DFT results

KYPt2As2 [Pmm2]
functional: PET-MAD-S 1.6 (machine-learned potential)
volume: 21.9 Å³ per atom

CO6Ti2 [C222]
functional: hybrid DFT (HSE06)
calculated smallest direct gap: 4.656 eV

HfS2Se2Sn [P2/m], +1% biaxial strain parallel to (100)
functional: PBE+D3(BJ)
density of states at the Fermi level: 0.140 states/eV per atom
energy relative to the unstrained cell: 1.851 meV/atom
mean in-plane stress, positive in tension: 1.203 GPa

ScI3 (scandium(III) iodide) [P-31m]
functional: hybrid DFT (HSE06)
calculated smallest direct gap: 3.116 eV

C4NbZr3 [Pm-3m]
functional: DFT (LDA)
density of states within about 0.2 eV of the Fermi level: 0.234 states/eV per atom

GePtZr [F-43m]
functional: DFT-PBE
volume: 19.9 Å³ per atom
lab value: GePtZr (Pnma): volume 16.91 Å³/atom (295 K, diffraction)

HfPtSe2Te2 [P2/m]
functional: DFT (r2SCAN)
density of states within about 0.2 eV of the Fermi level: 0.177 states/eV per atom

AlGaN2 [P3m1]
functional: GW (G0W0 from PBE)
calculated smallest direct gap: 3.917 eV

C15 Al2Sc [Fd-3m], external pressure of 5 GPa
functional: DFT-PBEsol
calculated band gap: 0.00 eV
lab value: Al2Sc (C15 (Cu2Mg type), Fd-3m) at ambient pressure: band gap 0 eV (a metal, no gap)

Pb3ZrTi2O9 [P4/mmm]
functional: mBJ
calculated smallest direct gap: 2.330 eV

L10 PdPt, -1% biaxial strain parallel to (001)
functional: rVV10
remark: without LO-TO splitting
highest zone-center phonon frequency: 195 cm⁻¹

brookite (titanium(IV) oxide), -1.2% biaxial strain parallel to (001)
functional: GFN1-xTB (tight binding)
energy relative to the unstrained cell: 2.394 meV/atom
mean in-plane stress, positive in tension: -3.380 GPa